{"formula": "GaBP2", "sg": "P3m1, #156", "case": "+2% biaxial strain in the (0001) plane, other dimensions held", "xc": "DFT-PBEsol", "calculated VBM–CBM gap [eV]": 0.42}
{"formula": "Si2GeC", "sg": "P-4m2, #115", "xc": "WC", "calculated VBM–CBM gap [eV]": 0.00}
{"formula": "anatase TiO2", "sg": "I4_1/amd, #141", "case": "at 4.5 GPa", "xc": "DFT-PBEsol", "V/N [Å³/atom]": 11.1, "expt.": "TiO2 (I41/amd) at ambient pressure: volume 11.35 Å³/atom (298 K, diffraction)"}
{"formula": "sinoite (Si2N2O)", "case": "at 4 GPa", "xc": "DFT (LDA)", "V/N [Å³/atom]": 11.3, "expt.": "Si2N2O (Cmc21) at ambient pressure: volume 11.81 Å³/atom (diffraction)"}
{"formula": "rock-salt HfC", "sg": "Fm-3m", "case": "-1.5% uniaxial strain along [001]", "xc": "DFT-PBEsol", "c-axis resistivity–mean free path product [10⁻¹⁶ Ω m²]": 28.70, "energy relative to the unstrained structure [meV per atom]": 4.484, "uniaxial stress σ (positive in tension) [GPa]": -8.105}
{"formula": "AlB2-type ZrB2", "sg": "P6/mmm", "case": "at 7.5 GPa", "xc": "WC", "mean density of states in a window of roughly ±0.2 eV centred on EF [states/eV per atom]": 0.100}
{"formula": "WNb", "sg": "Pm-3m", "xc": "PW91", "ΔHf [eV/atom]": -0.05}
{"formula": "zinc-blende AlP", "sg": "F-43m, #216", "case": "-1% uniaxial strain along [111]", "xc": "DFT-r2SCAN", "energy relative to the unstrained structure [meV per atom]": 1.053, "uniaxial stress σ (positive in tension) [GPa]": -1.635}
{"formula": "Al6La", "sg": "Pm-3m, #221", "xc": "WC", "remark": "doubtful: the average over energy may be far from the value at the Fermi level itself, and can even change the other way", "mean density of states in a window of roughly ±0.2 eV centred on EF [states/eV per atom]": 0.930}
{"formula": "chalcopyrite CuAlSe2", "sg": "I-42d", "xc": "PBEsol+D3", "V/N [Å³/atom]": 21.1, "expt.": "volume 21.54 Å³/atom (diffraction)"}
{"formula": "alpha-Li2O", "xc": "DFT-PBE", "polycrystalline Poisson's ratio ν (Hill average)": 0.175, "polycrystalline longitudinal elastic wave velocity vl [km/s]": 9.197, "vt (polycrystal) [km/s]": 5.772, "θD from elastic constants [K]": 934.6}
{"formula": "Ga", "sg": "Cmce", "case": "at 5 GPa", "xc": "DFT-PBE", "remark": "doubtful", "average electron speed at the Fermi level [10⁵ m/s]": 7.949}
{"formula": "zinc-blende Si0.5Ge0.5", "xc": "mBJ", "electron band mass [m_0]": 0.29}
{"formula": "HgBaO2", "sg": "R-3m, #166", "xc": "DFT-PBEsol", "bulk modulus K [GPa]": 52}
{"formula": "VTi2CN2", "sg": "I4/mmm, #139", "xc": "DFT-r2SCAN", "wavenumber of the lowest-lying optical phonon at the Brillouin zone centre (negative if imaginary) [cm⁻¹]": 227.3}
{"formula": "Ru2Nb4CN", "sg": "P-3m1, #164", "xc": "RPBE", "V/N [Å³/atom]": 14.2}
{"formula": "tetragonal GeO2", "case": "at 8 GPa", "xc": "PET-OMAD-S (machine-learned potential)", "V/N [Å³/atom]": 9.1, "expt.": "GeO2 (P42/mnm) at ambient pressure: volume 9.22 Å³/atom (diffraction)"}
{"formula": "AlGaInP3", "sg": "P3m1, #156", "case": "+2.4% uniaxial strain along [0001]", "xc": "GW (G0W0@PBE)", "calculated Eg^dir [eV]": 1.754}
{"formula": "CoCuAl3", "sg": "P3m1", "xc": "DFT-PBEsol", "mean density of states in a window of roughly ±0.2 eV centred on EF [states/eV per atom]": 0.275, "polycrystalline shear modulus in the Voigt-Reuss-Hill approximation [GPa]": 88.02, "Young's modulus (Voigt–Reuss–Hill average) [GPa]": 216.6, "C11 [GPa]": 245.4, "C12 [GPa]": 84.00, "C13 [GPa]": 63.69}
{"formula": "Li2CN2", "sg": "I4/mmm, #139", "xc": "DFT (LDA)", "ΔHf [eV/atom]": -0.85}
{"formula": "Mg2SrSi2", "sg": "P-3m1, #164", "xc": "DFT-PBEsol", "V/N [Å³/atom]": 25.4}
{"formula": "Al2TaRu", "sg": "I4/mmm, #139", "case": "on the lattice of TiTaAl2", "xc": "PET-OMAD-S (machine-learned potential)", "wavenumber of the lowest-lying optical phonon at the Brillouin zone centre (negative if imaginary) [cm⁻¹]": 61.32}
{"formula": "wurtzite SiC", "xc": "DFT-PBEsol", "polycrystalline shear modulus in the Voigt-Reuss-Hill approximation [GPa]": 184.7, "Young's modulus (Voigt–Reuss–Hill average) [GPa]": 434.2, "C11 [GPa]": 504.2, "C12 [GPa]": 111.0, "C13 [GPa]": 57.39, "expt.": "SiC (phase not stated): shear modulus 170 GPa (ceramic, sintered plate, average of nine points, ultrasonic pulse-echo); SiC (α, P63mc): Young's modulus 414 GPa (ceramic)"}
{"formula": "ordered AlP0.5As0.5", "sg": "I-42d, #122", "xc": "DFT (LDA)", "V/N [Å³/atom]": 21.2}